DFT results

GeBiSbTe4 in P2, #3, ε_biax = -1.2% in the (001) plane by DFT-LDA => volume 31.4 Å3/atom
tetragonal Ruddlesden-Popper Sr3Hf2O7 in I4/mmm, +0.8% biaxial strain in the (001) plane by r²SCAN => calculated E_g^dir 4.341 eV
FeNiHg4 in P6222, #180 by GGA-PBE => maximum local spin moment 2.730 μB
MoSe2, sheet by GGA-PBE => average in-plane Young's modulus of the sheet 103.9 N/m
Cd4Sn3Pb in I-42m by r²SCAN+SOC (remark: doubtful: it includes the strain energy of another functional's geometry) => heat of formation 0.18 eV/atom
Sc2Hf5ZrN2 in Amm2 by PET-OMat-S (machine-learned potential) => volume 18.6 Å3/atom
LaBiFe2O6 in R3, #146, non-spin-polarized by revTPSS => D(E) averaged from about 0.2 eV below to about 0.2 eV above E_F 1.299 states/eV per atom
FeBr2, sheet, +3% biaxial strain in its plane by DFT-LDA (remark: without LO-TO splitting) => maximum zone-center phonon frequency (no LO-TO splitting) 234 cm^-1
AlSbP2Br2 in P2/m, at 3 GPa by GGA-PBEsol => calculated band gap 0.00 eV
Li2La2Cr3O10 in Immm, #71 by PBE+U => volume 11.2 Å3/atom
Sc2Se3 in Pnma, #62, ε_biax = +1% in the (100) plane by r²SCAN => calculated band gap 0.53 eV [experimental value: unstrained Sc2Se3 (Fddd): band gap 2.13 eV]
delafossite CuAlO2 in R-3m, +1.6% biaxial strain in the (0001) plane, other dimensions held by r²SCAN (remark: doubtful) => m_h* (harmonic average over directions) 2.934 mₑ [experimental value: unstrained CuAlO2 (delafossite 3R, R-3m): hole mass 0.9 m_e (single crystal, in the basal plane, 300 K, ARPES)]
Sn2HfZrO6 in P4mm by r²SCAN => average electron effective mass 0.33 mₑ
CoCu2Al3 in Fmm2, #42 by r²SCAN (remark: doubtful: it includes the strain energy of another functional's geometry) => heat of formation -0.06 eV/atom
Si3Ge3N8 in R3, #146, uniaxial strain ∥ [0001]: +4.5% by HSE => calculated E_g^dir 4.074 eV
SrCaSn2O6 in P4/mmm by rSCAN (remark: doubtful) => m_h* (harmonic average over directions) 1.038 mₑ
TaNbMo2P4 in Pmm2, #25 by MACE-MPA-0 (machine-learned potential) => volume 14.8 Å3/atom
TiN by TPSS (remark: without LO-TO splitting) => maximum zone-center phonon frequency (no LO-TO splitting) 541 cm^-1
Nb3VS8 in Pmm2 by GGA-PBEsol => net magnetization 0.10 μB/atom
ZrSSe in P3m1 by GW (G0W0@PBE) => calculated E_g^dir 2.007 eV
HfZr2TiN4 in Imma, #74, ordering with Imma symmetry, 46% of pairs unlike by PET-OMAD-S (machine-learned potential) => volume 11.1 Å3/atom
SnGe3Br8 in P-6m2, #187, ε_biax = -3% in the (0001) plane by rev-vdW-DF2 => volume 31.1 Å3/atom
Na2RuO3 in C2/m by r²SCAN (remark: doubtful: it includes the strain energy of another functional's geometry) => heat of formation -1.57 eV/atom
NbTaV2Si4 in Pmmm, #47, lattice fixed to that of HfTaV2Si4 by RPBE => D(E) averaged from about 0.2 eV below to about 0.2 eV above E_F 0.620 states/eV per atom